{"formula": "monoclinic Al₆AsP₅", "sg": "Cm", "xc": "DFT-PBEsol", "ΔHf [eV atom⁻¹]": -0.55}
{"formula": "tetragonal LaLuAl₂O₆ (lanthanum lutetium aluminum oxide)", "sg": "I4̄2m", "xc": "DFT-PBEsol", "cell volume per atom [Å3/atom]": 10.3}
{"formula": "trigonal PdAgCuSb (palladium silver copper antimonide)", "sg": "P3m1", "xc": "PET-OMAD-S (machine-learned potential)", "Hill shear modulus [GPa]": 12.39, "Hill Young's modulus EH [GPa]": 35.65, "elastic modulus C11 [GPa]": 95.32, "elastic modulus C12 [GPa]": 90.32, "elastic modulus C13 [GPa]": 102.4, "elastic modulus C33 [GPa]": 160.8}
{"formula": "tetragonal Al₃As₂N", "sg": "I4̄m2", "xc": "DFT-r2SCAN", "elastic modulus C33 [GPa]": 127.5, "elastic modulus C44 [GPa]": 67.50, "VRH Poisson's ratio": 0.264, "Vickers hardness predicted by an empirical model [GPa]": 8.526, "longitudinal wave speed cL in a polycrystal [km s⁻¹]": 6.786, "polycrystalline transverse sound velocity [km s⁻¹]": 3.842}
{"formula": "rhombohedral Ge₇Si", "sg": "R3", "case": "+2.25% shear, axes [0001] and [11̄00]", "xc": "GFN1-xTB (tight binding)", "density of electronic states g(E) within roughly 0.2 eV on either side of the Fermi level [states/eV per atom]": 0.144, "total energy per atom referenced to zero strain [meV per atom]": 1.390, "tangential stress [GPa]": 0.895}
{"formula": "monoclinic Rh-Ni-Cu-Al compound Rh₂NiCu₂Al₅", "sg": "C2/m", "xc": "DFT-PBEsol", "ΔHf [eV atom⁻¹]": -0.58}
{"formula": "LaYAlGaO6", "sg": "R3", "xc": "DFT-PBE", "Hill shear modulus [GPa]": 84.74, "Hill Young's modulus EH [GPa]": 215.3, "elastic modulus C11 [GPa]": 309.9, "elastic modulus C12 [GPa]": 129.6, "elastic modulus C13 [GPa]": 74.43}
{"formula": "rhombohedral Al₂AsP", "sg": "R3m", "xc": "DFT (LDA)", "cell volume per atom [Å3/atom]": 21.4}
{"formula": "rhombohedral Ti₅Fe₃NiSb₄ (titanium iron nickel antimonide)", "sg": "R3m", "xc": "DFT-PBE", "total magnetic moment per atom [μB per atom]": 0.15}
{"formula": "orthorhombic TaWO₄ (tantalum tungsten oxide)", "sg": "Cmmm", "case": "pressurized to 5 GPa", "xc": "DFT-PBE", "computed energy gap [eV]": 0.00}
{"formula": "orthorhombic HfCoNiSi₂ (hafnium cobalt nickel silicide)", "sg": "Cmme", "xc": "DFT-PBEsol", "ΔHf [eV atom⁻¹]": -0.81}
{"formula": "trigonal AlGeHPb", "sg": "P3m1", "case": "uniaxial strain ∥ [0001]: +3%", "xc": "DFT (LDA)", "density of electronic states g(E) within roughly 0.2 eV on either side of the Fermi level [states/eV per atom]": 0.138, "total energy per atom referenced to zero strain [meV per atom]": 2.157, "uniaxial normal stress (compression negative) [GPa]": 1.200}
{"formula": "rhombohedral B₆P", "sg": "R3̄m", "case": "(101̄0)-plane biaxial strain: -1%", "xc": "HSE06@PBE", "remark": "doubtful: the step to a band edge, which was taken from another method's bands, may not hold here", "computed minimum vertical band gap [eV]": 3.457}
{"formula": "ScHO2", "sg": "P63/mmc", "xc": "PBE0", "computed energy gap [eV]": 6.22}
{"formula": "orthorhombic HfTiSi₄ (hafnium titanium silicide)", "sg": "Amm2", "case": "(010)-plane biaxial strain: -0.5%", "xc": "PET-OMAD-S (machine-learned potential)", "total energy per atom referenced to zero strain [meV per atom]": 0.510, "mean in-plane stress (negative in compression) [GPa]": -1.096}
{"formula": "monoclinic GeIr₂Pt₂Si₃", "sg": "Pm", "case": "(001)-plane biaxial strain: +2%", "xc": "DFT-r2SCAN", "cell volume per atom [Å3/atom]": 15.4}
{"formula": "rhombohedral BaHgO₂ (barium mercury oxide)", "sg": "R3̄m", "case": "uniaxial strain ∥ [11̄00]: +1.6%", "xc": "HSE06@PBE", "computed energy gap [eV]": 3.83}
{"formula": "tetragonal CdHgS₂ (cadmium mercury sulfide)", "sg": "P4̄m2", "case": "+6.75% shear, axes [110] and [001]", "xc": "CHGNet 0.3.0+D3(BJ) (machine-learned potential)", "remark": "without LO-TO splitting", "maximum zone-center phonon frequency (no LO-TO splitting) [cm⁻¹]": 272}
{"formula": "cadmoselite (CdSe)", "case": "+1.6% (112̄0) biaxial strain, out-of-plane dimension fixed", "xc": "DFT-PBEsol", "remark": "without LO-TO splitting", "maximum zone-center phonon frequency (no LO-TO splitting) [cm⁻¹]": 174}
{"formula": "rhombohedral O₆SiSnZn₂", "sg": "R3", "case": "(0001)-plane biaxial strain: +1.2%", "xc": "rigid-ion Morse (force field)", "total energy per atom referenced to zero strain [meV per atom]": 3.831, "mean in-plane stress (negative in compression) [GPa]": 4.927}
{"formula": "CdI2-type HfSe₂", "xc": "PET-OMat-S+D3(BJ) (machine-learned potential)", "remark": "without LO-TO splitting", "maximum zone-center phonon frequency (no LO-TO splitting) [cm⁻¹]": 220}
{"formula": "hexagonal C₂SiTi", "sg": "P6₃mc", "xc": "MACE-MPA-0 (machine-learned potential)", "ΔHf [eV atom⁻¹]": -0.12}
{"formula": "1T-RhTe₂", "case": "(0001)-plane biaxial strain: +2.4%", "xc": "DFT-PBE", "lowest zone-centre optic mode frequency (negative when imaginary) [cm⁻¹]": 97.79}
{"formula": "orthorhombic Cl₂HNaZn", "sg": "Pmmm", "case": "pressurized to 15 GPa", "xc": "DFT-PBEsol", "conduction-band effective mass [mₑ]": 0.69}
{"formula": "hexagonal BaSnS₃ (barium tin sulfide)", "sg": "P6₃/mmc", "xc": "MACE-MPA-0 (machine-learned potential)", "remark": "doubtful: the cell is unstable against strain in DFT", "elastic modulus C11 [GPa]": 75.85, "elastic modulus C12 [GPa]": 36.80, "elastic modulus C13 [GPa]": 13.45, "elastic modulus C33 [GPa]": 103.3, "elastic modulus C44 [GPa]": -31.45}
{"formula": "orthorhombic MgGaAlO₄ (magnesium gallium aluminum oxide)", "sg": "Imma", "xc": "DFT-PBEsol", "conduction-band effective mass [mₑ]": 0.32}
{"formula": "t-HfO₂", "case": "(001)-plane biaxial strain: -3.6%", "xc": "PET-MAD-S 1.6+D3(BJ) (machine-learned potential)", "cell volume per atom [Å3/atom]": 10.4, "measured": "unstrained HfO2 (P21/c): volume = 11.53 Å³/atom (diffraction)"}
{"formula": "rhombohedral NbZr₃O₈ (niobium zirconium oxide)", "sg": "R3̄m", "case": "pressurized to 5 GPa", "xc": "DFT-PBEsol", "relative volume variation [%]": -1.833}
{"formula": "AlB3N4", "sg": "Amm2", "case": "at 0.5 GPa", "xc": "GFN1-xTB (tight binding)", "remark": "doubtful: it relaxed to a cell whose proportions differ from the given one's by over 8%", "reciprocal of the direction-averaged inverse hole effective mass [mₑ]": 1.435}
{"formula": "monoclinic As₂Sb₂Se₃Te₃", "sg": "Pm", "case": "uniaxial strain ∥ [100]: +2.4%", "xc": "PET-OMAD-S+D3(BJ) (machine-learned potential)", "cell volume per atom [Å3/atom]": 25.7}
{"formula": "cubic O₄SZn", "sg": "F4̄3m", "case": "pressurized to 1.5 GPa", "xc": "DFT-PBE", "conduction-band effective mass [mₑ]": 0.52}
{"formula": "orthorhombic H₂Sr", "case": "-3.6% (001) biaxial strain, out-of-plane dimension fixed", "xc": "RPBE", "conduction-band effective mass [mₑ]": 0.60}